Calculated properties

According to hybrid DFT (HSE06), the L21 MnCu2Al (1 1 0) surface (film 6.2 angstroms in thickness) has a computed band gap of 0.00 eV. In experiments on bulk MnCu2Al (Heusler, Fm-3m), the band gap is 0 eV (metallic, no gap).
At the hybrid DFT (HSE06) level, the YRuZn2 (1 0 0) surface (I4/mmm) (film 6.0 angstroms in thickness) shows a computed band gap of 0.00 eV.
According to DFT (PBEsol), the (100) surface of Cu2GeS3 (Imm2) (7.5 Å film) (remark: doubtful: the gap is so narrow that the bands may be crossed or inverted) has a computed band gap of 0.12 eV. In experiments on bulk Cu2GeS3 (Cc), the band gap is 1.59 eV (exciton photoluminescence).
At the HSE12 level, the MgScIr2Ga2 (11-20) surface (P-3m1) (film 4.3 angstroms in thickness) shows a computed band gap of 0.00 eV.
At the DFT-LDA level, ScPd5Zn4 (P4/mmm) shows a computed band gap of 0.00 eV.
According to hybrid DFT (HSE06), the rock-salt strontium polonide (0 0 1) surface (film 13.5 angstroms in thickness) has a computed band gap of 2.43 eV.
According to hybrid DFT (HSE06), the (11-20) surface of Rb2NaIrBr6 (P-3m1) (11.0 Å film) has a computed band gap of 2.99 eV.
According to BEEF-vdW, SrZn2F6 (P-31m) has a computed band gap of 4.92 eV.
At the PBEsol+DMFT level, the (11-20) surface of CoNiAl6 (R3m) (4.1 Å film) shows a computed band gap of 0.00 eV.
At the DFT-LDA level, the ordered Mg0.25Cd0.25Zn0.5Te (11-20) surface (R3m) (film 8.8 angstroms in thickness) shows a computed band gap of 1.89 eV.
According to DFT-LDA, a slab model of the (001) surface of lead dichloride (~9 Å thick, outermost Cl replaced by F) has a computed band gap of 3.69 eV.
According to DFT (PBEsol), ordered Pd3Al0.5In0.5 (Fm-3m) has a computed band gap of 0.00 eV.